Calculated properties

At the MACE-MPA-0 (machine-learned potential) level, CsO5SbSr2 in Immm, orthorhombic shows a volume of 17.1 Å³ per atom.
At the PBEsol level, a (1 1 0) slab of Co2MnTa in Fm-3m, cubic (6.2 Å slab) shows a WF of 4.65 eV.
According to HSE06, a (1 1 0) slab of CuIrPdTi in F-43m, cubic (4.3 Å slab) (remark: doubtful: it includes the strain energy of another functional's geometry) has a surface energy σ of 1.96 J/m2.
According to HSE06, the (100) surface of La4CoBi2 in I4/mmm (12.4 Å film) has a near-Fermi-level density of states (DOS, window half-width ≈ 0.2 eV) of 0.600 states/eV per atom.
At the HSE06 level, a silver dopant on a cobalt site (Ag_Co) (next to 8 Fe and 4 Pt) in Co3Fe6Ni3Pt4 in Cmmm, orthorhombic (1 out of 6) shows a maximum site-projected spin moment of 3.497 μB.
At the r2SCAN+rVV10 level, As2CoMo in P6_3/mmc, hexagonal (remark: doubtful: it includes the strain energy of another functional's geometry) shows an E_form of -0.28 eV atom⁻¹.
At the r2SCAN level, a (0 1 0) slab of Ga3Ge2PtSc2Y in Amm2, orthorhombic (17.8 Å slab) shows a WF of 3.39 eV.
According to TASK, a neutral H interstitial in Sc4CdZnO8 in F-43m (28-atom cell) has a calculated largest energy gap near the Fermi level of 4.280 eV and a calculated E_LUMO − E_HOMO of 0.000 eV.
According to LDA, a (0 0 1) slab of CuHf2Si4 in Cmcm, orthorhombic (9.1 Å slab) has a near-Fermi-level density of states (DOS, window half-width ≈ 0.2 eV) of 0.453 states/eV per atom.
At the r2SCAN level, Ta4MoCr in P4/mmm shows a calculated E_gap of 0.00 eV.
According to r2SCAN, a rhodium dopant on a copper site (Rh_Cu) in alpha-CuGaO2 (25% Rh doping) has a calculated largest energy gap near the Fermi level of 0.854 eV and a calculated E_LUMO − E_HOMO of 0.000 eV. As measured, undoped CuGaO2 (R-3m) has a band gap of 2.55 eV (powder, optical absorption).
At the HSE06 level, a neutral As vacancy (4-fold site) in KMg2Cd2As3 in R-3m (32-atom cell, from the pure elements) (remark: doubtful: it includes the strain energy of another functional's geometry) shows an E_form of 2.44 eV.